{"formula": "EuAg5", "sg": "P6/mmm", "xc": "DFT (PBE)", "maximum local moment m_max [μ_B]": 6.85, "μ_0M [T]": 0.64, "abs((N_↑ − N_↓)/(N_↑ + N_↓)) at E_F [%]": 36, "E(lowest non-FM order) − E(FM) [meV per magnetic atom]": 9}
{"formula": "Cd₂MnO₄", "sg": "I4₁/amd", "xc": "r²SCAN+U", "magnetization M [μB per atom]": 0.43}
{"formula": "CaBeSiO₄", "sg": "P1̄", "xc": "r2SCAN meta-GGA", "computed minimum direct band gap [eV]": 6.22}
{"formula": "Fr₂MnFeCl₆", "sg": "P3̄m1", "xc": "r²SCAN+U+rVV10", "enthalpy of formation [eV/atom]": -1.83}
{"formula": "Li₂MgSi", "sg": "Fm3̄m", "xc": "DFT (PBE)", "enthalpy of formation [eV/atom]": -0.19}
{"formula": "Hf₂ZrB₆", "sg": "P6₃/mmc", "xc": "r2SCAN meta-GGA", "mass per unit volume [g/cm3]": 9.45, "ΔE vs. competing phases [meV per atom]": 1, "energy of cohesion [eV/atom]": 7.24, "D(E_F) [per eV per atom]": 0.08}
{"formula": "CsAuSe", "sg": "I4/mmm", "xc": "HSE06 hybrid DFT", "atomic volume [Å³ per atom]": 44.1, "experiment": "CsAuSe (Cmcm): volume = 35.34 Å³/atom (diffraction)"}
{"formula": "RbCaF3", "sg": "P4/mmm", "xc": "HSE06 hybrid DFT", "computed minimum direct band gap [eV]": 7.88, "mass per unit volume [g/cm3]": 3.46, "experiment": "RbCaF3 (cubic perovskite, Pm-3m): density = 3.429 g/cm³ (298 K, X-ray density); RbCaF3 (perovskite, Pm-3m): band gap = 10.8 eV (impurity luminescence excitation spectrum)"}
{"formula": "RbAlGe₂O₆", "sg": "C2/m", "xc": "r²SCAN+rVV10", "modulus of rigidity [GPa]": 40, "Young's modulus [GPa]": 103}
{"formula": "CaCo₂B₂", "sg": "I4/mmm", "xc": "DFT (PBE)", "magnetization M [μB per atom]": 0.00}
{"formula": "Ni₉Bi", "sg": "C2/m", "xc": "r2SCAN meta-GGA", "atomic volume [Å³ per atom]": 12.8}
{"formula": "SrAcCo2O6", "sg": "P4/mmm", "xc": "r2SCAN meta-GGA", "magnetization M [μB per atom]": 0.52}
{"formula": "LiCrTi₂O₆", "sg": "R3", "xc": "r2SCAN meta-GGA", "compression modulus [GPa]": 175}
{"formula": "KNa5Bi2", "sg": "P4/mmm", "xc": "r²SCAN+rVV10", "enthalpy of formation [eV/atom]": -0.50}
{"formula": "Ti2Nb7Ga", "sg": "P4/mmm", "xc": "DFT (PBE)", "magnetization M [μB per atom]": 0.00}
{"formula": "Lu₃BiPd₂N₃", "sg": "P4/mmm", "xc": "DFT (PBE)", "magnetization M [μB per atom]": 0.00}
{"formula": "AgCu₃Co₄O₁₂", "sg": "Im3̄", "xc": "r2SCAN meta-GGA", "magnetization M [μB per atom]": 0.10}
{"formula": "LiScTe2", "sg": "R-3m", "xc": "HSE06 hybrid DFT", "computed minimum direct band gap [eV]": 2.07}
{"formula": "GdPdGa", "sg": "Pnma", "xc": "DFT (PBE)", "maximum local moment m_max [μ_B]": 6.96, "μ_0M [T]": 0.00, "abs((N_↑ − N_↓)/(N_↑ + N_↓)) at E_F [%]": 0.0, "E(lowest non-FM order) − E(FM) [meV per magnetic atom]": -3}
{"formula": "KTlTe₂", "sg": "I4/mcm", "xc": "r²SCAN+rVV10", "enthalpy of formation [eV/atom]": -0.66}
{"formula": "PtSe2", "sg": "P-3m1", "xc": "HSE06 hybrid DFT", "computed electronic band gap [eV]": 0.85, "experiment": "PtSe2 (1T, P-3m1): band gap = 0.62 eV (film, bilayer, scanning tunneling spectroscopy)"}
{"formula": "Li₂EuSiO₄", "sg": "I4̄2m", "xc": "DFT (PBE)", "atomic volume [Å³ per atom]": 11.4}
{"formula": "Hf₃Os₃Be₂Si", "sg": "P6̄2m", "xc": "r2SCAN meta-GGA", "atomic volume [Å³ per atom]": 14.7}
{"formula": "SrCaSb", "sg": "Pnma", "xc": "r²SCAN+rVV10", "enthalpy of formation [eV/atom]": -1.04}